NaLiTa$_2$O$_6$ [No. 146] / DFT-PBE / average volume per atom: 11.7 Å³/atom
TaNbW12 [Cmmm] / DFT-r2SCAN / average volume per atom: 16.2 Å³/atom
AlInGaTe$_2$S$_2$ [No. 6] / DFT-PBE / average volume per atom: 28.3 Å³/atom
half-Heusler ScPdSb [F-43m] / SevenNet-0 (machine-learned potential) / average volume per atom: 21.5 Å³/atom
zincblende mercury sulfide / PET-OMat-S (machine-learned potential) / average volume per atom: 27.0 Å³/atom [expt.: volume = 25.05 Å³/atom (diffraction)]
KMg$_2$Zn$_2$AsO$_3$ [No. 38] / SevenNet-0 (machine-learned potential) / average volume per atom: 18.1 Å³/atom
PbK2PCl [Cmmm, #65] / DFT-PBE (remark: doubtful: the k-mesh, or the interpolation on it, may be too coarse) / average volume per atom: 34.6 Å³/atom
gallium niobate [No. 119] / SevenNet-0 (machine-learned potential) / average volume per atom: 12.7 Å³/atom [expt.: GaNbO4 (C2): volume = 12.59 Å³/atom (diffraction)]
Au$_2$AgPd$_5$In$_2$ [No. 6] / SevenNet-l3i5 (machine-learned potential) / average volume per atom: 17.6 Å³/atom
zirconium dioxide [No. 29] / DFT-PBEsol / average volume per atom: 11.2 Å³/atom [expt.: volume = 11.28 Å³/atom (diffraction)]
β-ruthenium tetraphosphide [No. 2] / DFT-PBEsol / average volume per atom: 15.3 Å³/atom [expt.: volume = 15.44 Å³/atom (diffraction)]
Hf3WC4 [P4/mmm] / PET-OMAD-S (machine-learned potential) / average volume per atom: 11.6 Å³/atom
Sc$_2$CN [No. 123] / DFT-PBEsol / average volume per atom: 11.8 Å³/atom
Nb5SiC6 [P31m] / MACE-MPA-0 (machine-learned potential) / average volume per atom: 12.8 Å³/atom
In$_3$Ga$_3$As$_2$PSb$_3$ [No. 6] / DFT-PBEsol / average volume per atom: 27.9 Å³/atom
Ti$_2$VMoN$_2$ [No. 44] / DFT-PBEsol / average volume per atom: 11.7 Å³/atom
Al2GaInSb4 [R3m, no. 160] / DFT-PBEsol / average volume per atom: 30.4 Å³/atom
Y$_3$Se$_2$S [No. 71] / DFT-PBEsol / average volume per atom: 22.2 Å³/atom
cobalt monophosphide [No. 62] / SevenNet-l3i5 (machine-learned potential) / average volume per atom: 11.4 Å³/atom [expt.: volume = 11.66 Å³/atom (diffraction)]
Mo2SiGe [P21] / DFT-r2SCAN / average volume per atom: 14.9 Å³/atom
Hf$_2$ZrSe$_3$Te$_3$ [No. 8] / PBE+D3(BJ) / average volume per atom: 26.5 Å³/atom
RbNbO3 [P4mm] / DFT-PBE / average volume per atom: 16.9 Å³/atom [expt.: RbNbO3 (P-1): volume = 17.27 Å³/atom (diffraction)]
rocksalt tantalum carbide / DFT-r2SCAN / average volume per atom: 11.1 Å³/atom [expt.: volume = 11.04 Å³/atom (diffraction)]
In$_2$GaAlN$_4$ [No. 82] / DFT-PBE / average volume per atom: 13.4 Å³/atom